Simulation summary

[rev-vdW-DF2] Nb6Ta4ZrHfN12 (space group Cm) (remark: doubtful: it includes the strain energy of another functional's geometry): energy of formation = -1.49 eV/atom
[GGA-PBEsol] VTiSi4(001) surface (space group P2/c), 8.1 Å thick film: density of states within about 0.2 eV of the Fermi level = 0.649 states/eV per atom
[GGA-PBE] MoW2Si6(100) surface (space group Fmmm), 4.6 Å thick film: mean distance to the nearest neighbour = 2.549 Å, distance between the film's outermost nuclei = 2.720 Å, shortest distance between two atoms = 2.470 Å
[WC] anatase TiO2 (space group I41/amd), Sb substituting for Ti, 25% Sb: computed widest gap near the Fermi level = 2.567 eV, computed gap between filled and empty levels = 0.000 eV; vs experiment: undoped TiO2 (I41/amd): optical gap 3.2 eV (the edge, not the first allowed direct transition, at room temperature, by optical absorption)